DFT results

2H-WS2, ε_[11-20] = +0.75%, uniaxial / vdW-DF-cx / energy relative to the unstrained cell: 0.714 meV/atom / uniaxial stress, positive in tension: 1.703 GPa
Rh3Cu6In2Sn (space group C2/m) / r2SCAN / density: 10.12 g/cm³ / mean distance to the nearest neighbour: 2.678 Å / lattice constant a: 9.516 Å / lattice constant b: 5.379 Å / lattice constant c: 6.658 Å / β of the conventional cell: 91.73 °
SnGe (space group R-3m, rhombohedral) / LDA / volume: 28.6 Å³/atom
Au3Ta (space group P4/mmm, tetragonal) / r2SCAN / density of states within about 0.2 eV of the Fermi level: 0.514 states/eV per atom / mean Fermi velocity: 6.795 10⁵ m/s / Drude plasma energy (mean over directions): 6.530 eV / Drude plasma energy (in the basal plane): 7.112 eV / Drude plasma energy (along c): 5.176 eV / resistivity times mean free path, ρλ (mean over directions): 9.049 10⁻¹⁶ Ω m²
CuRh2Pt (space group Cmmm, orthorhombic) / PET-MAD-S 1.6 (machine-learned potential) / bulk modulus: 222 GPa
SnCu (space group R-3m) / GAM (remark: doubtful: it relaxed to a cell whose proportions differ from the given one's by over 8%) / volume: 19.1 Å³/atom [observed: SnCu (P63/mmc): volume 19.33 Å³/atom (diffraction)]
SrHfNiAs2 (space group I-4m2) / r²SCAN+rVV10 / formation energy: -0.99 eV/atom
YLi3Sb2 (space group P-3m1, trigonal) / MS2 / formation energy: -0.88 eV/atom
AlGaBSb3 (space group Imm2, orthorhombic) / LDA (remark: doubtful: the gap is so narrow that the bands may be crossed or inverted) / calculated band gap: 0.04 eV
LiRuF6 (space group P312), +1.2% biaxial strain in the (0001) plane / r2SCAN / largest spin moment on one atom: 1.833 μB / energy relative to the unstrained cell: 0.688 meV/atom / mean in-plane stress, positive in tension: 0.758 GPa
La2S2Se (space group Immm) / optB86b-vdW (remark: doubtful: it includes the strain energy of another functional's geometry) / formation energy: -2.19 eV/atom
Al3InP4 (space group Cm, monoclinic) / r²SCAN+D4 / calculated smallest direct gap: 2.028 eV
InRh3CaGe (space group P-6m2, hexagonal) / PET-OMAD-S (machine-learned potential) / bulk modulus: 127 GPa
ZnTlNaS2 (space group C2/m, monoclinic), lattice fixed to that of NaTlCdS2 / DD-r²SCANH+SOC / calculated band gap: 2.55 eV
HfLiCsBr4Cl2 (space group C2, monoclinic) / rSCAN / calculated band gap: 3.94 eV
ZnCdMgO3 (space group P3m1, trigonal) / WC / volume: 13.2 Å³/atom
SrSc2TiO6 (space group P-3m1) / PBEsol / calculated smallest direct gap: 1.928 eV
In2RbKAs2O (space group Cm, monoclinic) / PBEsol / bulk modulus: 28 GPa
Pd2V (space group Immm, orthorhombic), -2.4% axial strain along [001] at fixed cross-section / AM05 / density of states within about 0.2 eV of the Fermi level: 0.812 states/eV per atom / mean Fermi velocity: 4.072 10⁵ m/s / energy relative to the unstrained cell: 9.811 meV/atom / uniaxial stress, positive in tension: -9.665 GPa
RhNaK2I4Br2 (space group C2/m, monoclinic) / MGGAC (remark: doubtful) / hole mass (harmonic mean over directions): 1.326 m_e
PbZn4S4Te (space group R3m) / r2SCAN / volume: 23.8 Å³/atom
GaSbTe3 (space group P21/m, monoclinic) / MACE-MPA-0 (machine-learned potential) (remark: without LO-TO splitting) / highest zone-center phonon: 177 cm-1
Hf3SSe4Te (space group P3m1, trigonal) / HSE06+D3(BJ) / density of states within about 0.2 eV of the Fermi level: 0.117 states/eV per atom / shear modulus (Hill average): 30.60 GPa / Young's modulus (Hill average): 73.50 GPa / elastic constant C11: 121.3 GPa / elastic constant C12: 20.99 GPa / elastic constant C13: 12.34 GPa
Ta3Ni (space group Pm-3n) / HSE06 (remark: doubtful: it includes the strain energy of another functional's geometry) / formation energy: -0.04 eV/atom
Al2In (space group C2/m, monoclinic) / PBEsol / formation energy: 0.11 eV/atom
half-Heusler CoTiAs, pressurized to 4 GPa / LDA / calculated band gap: 1.41 eV
SnCuHf (space group P4/nmm, tetragonal) / SevenNet-l3i5 (machine-learned potential) (remark: doubtful: it relaxed to a cell whose proportions differ from the given one's by over 8%; without LO-TO splitting) / highest zone-center phonon: 192 cm-1
bcc Li / rev-vdW-DF2 / density of states within about 0.2 eV of the Fermi level: 0.484 states/eV per atom / mean Fermi velocity: 8.309 10⁵ m/s
Ti6Ga2O (space group Fm-3m) / TPSSh (remark: doubtful) / calculated band gap: 0.43 eV
LuCuGa (space group P63/mmc) / PET-OMAD-S (machine-learned potential) / elastic constant C44: 40.69 GPa / Poisson's ratio (Hill average): 0.275 / longitudinal speed of sound in a polycrystal: 3.831 km/s / transverse speed of sound in a polycrystal: 2.136 km/s / elastic Debye temperature: 272.7 K
AuPdYMg (space group F-43m, cubic) / r2SCAN / density: 8.768 g/cm³ / mean distance to the nearest neighbour: 2.948 Å / lattice constant a: 6.808 Å / mean distance from the Au site to its 8 nearest neighbours: 2.948 Å
Mg4SSe3 (space group Pm-3m, cubic), +1.6% axial strain along [110] at fixed cross-section / PET-OMAD-S (machine-learned potential) / energy relative to the unstrained cell: 1.874 meV/atom / uniaxial stress, positive in tension: 1.907 GPa